K4Au3F13 in C2/m / DFT (r2SCAN) / volume: 18.7 Å³/atom
tetragonal NiAgCs2F6 in I4/mmm / r2SCAN+U / volume: 16.4 Å³/atom
NaCrBr3 in P-1 / r2SCAN+rVV10 / volume: 26.8 Å³/atom
Sr2FeF6 in Cmce / DFT-PBE / volume: 15.9 Å³/atom
rhombohedral Co3FeZr2 in R-3m / DFT-PBE / volume: 13.9 Å³/atom
hexagonal ThGeO4 in P6_222 / DFT (r2SCAN) / volume: 16.7 Å³/atom; vs measured: ThGeO4 (I41/amd): volume = 14.24 Å³/atom (diffraction)
tetragonal CrAl2S4 in P4_2/mcm / r2SCAN+rVV10 / volume: 21.9 Å³/atom
LuMgAg in P-62m / DFT (r2SCAN) / volume: 22.3 Å³/atom
trigonal PaCa2N2 in P-3m1 / vdW-DF-cx / volume: 19.2 Å³/atom
orthorhombic LuPbKF6 in Cmc2_1 / DFT-PBE / volume: 15.7 Å³/atom
triclinic Sn2CsBS6 in P1 / DFT (r2SCAN) / volume: 26.2 Å³/atom
orthorhombic GaCuO2 in Pna2_1 / r2SCANh / volume: 11.8 Å³/atom; vs measured: volume = 11.90 Å³/atom (293 K, diffraction)